First-principles data

C1 Mg2 Ti2 [P3̄m1] by DFT (r2SCAN) -> cell volume per atom 17 Å³ per atom
[Mg(2-aminopyrazine)(pyrazine)(TiF₆)] by PBE-D4 -> pore limiting diameter (PLD) 3.09 Å, CO₂ binding energy 42.9 kJ mol⁻¹, C₂H₂ binding energy 48.6 kJ mol⁻¹, Xe binding energy 34.5 kJ mol⁻¹
Co3ZnC [Pm-3m] by DFT-PBE -> density 8.12 g cm⁻³, energy relative to competing phases 4 meV atom⁻¹, cohesion energy 4.82 eV/atom, DOS at EF 0.61 per eV per atom
C1 Ca1 Mo2 Si2 [P4/mmm] by DFT-PBE -> calculated band gap Eg 0.0 eV
RaBaPt2P2 [P21] by DFT (r2SCAN) -> E_form -1.2 eV/atom
isolated Mg atom in bulk Al subjected to −0.5 GPa at 250 °C by DFT-PBEsol (remark: positive pressure is hydrostatic tension) -> energy barrier for exchange 0.448 eV, ΔV_rel(solute) 4.80 Å³, attempt frequency 5.43 THz
Ge2 Lu1 Pd2 [I4/mmm], (001) facet by r2SCAN+rVV10 -> γ_surf 1.5 J/m^2
MgCdSeTe grown anion-first on In₂AsSb that is strained by +0% by HSE06 with PBE spin-orbit shift and PBE potential alignment (remark: positive if it keeps its carrier in the second material) -> valence-band lineup 0.797 eV, conduction-band offset ΔEc 1.12 eV
cubic K2SiH6 [Fm-3m] by hybrid DFT (HSE06) -> calculated band gap Eg 3.1 eV
Br6 K8 O1 [Fm3̄m], site: K1 by r2SCAN+U ΔSCF estimate -> estimated depth of the Eu²⁺ 5d level below the conduction band minimum 0.32 eV
GaInPSb/InAs heterostructure with a cation-first interface and −1% strain in InAs by DFT-PBEsol -> magnitude of the barrier strain 0.658 %
isolated Sn center in HfO₂:Sn for Δμ(O) = −3 eV by r2SCAN (Freysoldt) (remark: Fermi level 2 eV below the conduction edge) -> defect formation energy 0.578 eV
PbThF8 [I-4] by r2SCAN+rVV10 -> magnetic moment 0.0 Bohr magnetons per atom
NaLaS2 [Cmmm] by DFT (r2SCAN) -> density 3.70 g cm⁻³, cohesion energy 4.84 eV/atom
Er₄Cu(C₂O₄)₂(HPO₃)₄(OH)·7H₂O [P1] by r2SCANh -> cell volume per atom 10 Å³ per atom
PtO [P42/mmc] by r2SCAN+rVV10 -> cell volume per atom 13 Å³ per atom; vs experiment: volume 12.34 Å³/atom (diffraction)